| Formula | Symmetry | Method | Remark | Result | expt. |
|---|---|---|---|---|---|
| AuTe2Br | Cmcm | r2SCAN+rVV10 | - | ΔE vs. competing phases -44 meV per atom | - |
| LaYS3 | Pnma | r2SCAN+rVV10 | - | net spin moment 0.00 μ_B/atom | - |
| Co2Al3V5O20 | Cmcm | r2SCANh | - | calculated band gap 3.41 eV | - |
| CrO(OH) | R3m | r2SCAN+U+rVV10 | - | cell volume per atom 8.6 A^3/atom | volume 8.67 Å³/atom (diffraction) |
| ThTe | P63/mmc | r²SCAN | - | bulk modulus B 78 GPa | ThTe (phase not stated): bulk modulus 102 GPa |
| Ba2Au | Fm-3m | r²SCAN | - | formation energy per atom -0.52 eV per atom | - |
| Ti6PtGe | Pm-3 | GGA-PBEsol | - | net spin moment 0.00 μ_B/atom | - |
| SrGd2Fe2O7 | Cmc21 | r2SCAN+U | - | formation energy per atom -2.88 eV per atom | - |
| ReTcCl8 | Pc | r2SCAN+rVV10 | - | net spin moment 0.40 μ_B/atom | - |
| Rb3TaSe4 | P-421c | GGA-PBE | - | net spin moment 0.00 μ_B/atom | - |
| TcMnSi2 | P21 | GGA-PBEsol | the magnetic order is undecided | max. atomic moment 1.21 μ_B; magnetization 0.32 T; absolute spin polarisation at the Fermi level 22 %; min(E_non-FM) − E_FM 2 meV per magnetic atom | - |
| TlSe-type TlInS2 | - | r²SCAN | - | bulk modulus B 28 GPa | - |
| Be7P2Se4 | P-4m2 | diffusion Monte Carlo on cohesion (with LDA's fixed nodes) | - | DMC cohesive energy 3.84 eV per atom | - |
| Hg2NiPdS4 | C2/c | r2SCAN+rVV10 | - | formation energy per atom -0.32 eV per atom | - |
| ScCr(BO3)2 | R-3 | r²SCAN | - | formation energy per atom -2.90 eV per atom | - |
| CaLu2Se4 | Fd-3m | r2SCAN+rVV10 | - | cell volume per atom 29.0 A^3/atom | - |
| ordered CsMg0.5Hg0.5F3 | Fm-3m | r2SCAN+rVV10 | - | volumetric mass density 6.16 g cm⁻³; ΔE vs. competing phases -3 meV per atom; cohesion energy 3.84 eV per atom | - |
| graftonite Fe3(PO4)2 | - | r2SCAN+U | - | volumetric mass density 3.92 g cm⁻³; ΔE vs. competing phases 15 meV per atom | Fe3(PO4)2 (sarcopside, P21/c): density 3.94 g/cm³ (calculated from X-ray cell) |
| Tl2Cu5O8 | Immm | r²SCAN | - | calculated minimum vertical gap between the valence and conduction bands 0.23 eV | - |
| Tl2Pt(CN)4 | P-1 | r²SCAN | - | volumetric mass density 4.78 g cm⁻³; ΔE vs. competing phases 204 meV per atom; cohesion energy 5.24 eV per atom | Tl2Pt(CN)4 (phase not stated): density 5.44 g/cm³ (single crystal, X-ray density from cell volume, orthorhombic, X-ray diffraction) |
| Li2GeO3 | Cmc21 | r2SCAN+rVV10 | - | net spin moment 0.00 μ_B/atom | - |
| PaPtSi | P-6m2 | r²SCAN | - | cell volume per atom 19.5 A^3/atom | - |
| Li4CrMn2P3 | Cmme | r²SCAN | - | cell volume per atom 14.9 A^3/atom | - |
| La2CdO2Se2 | P42/nmc | GGA-PBE | - | volumetric mass density 6.09 g cm⁻³; ΔE vs. competing phases 2 meV per atom; cohesion energy 5.35 eV per atom | density 6.256 g/cm³ (tetragonal, calculated from X-ray cell) |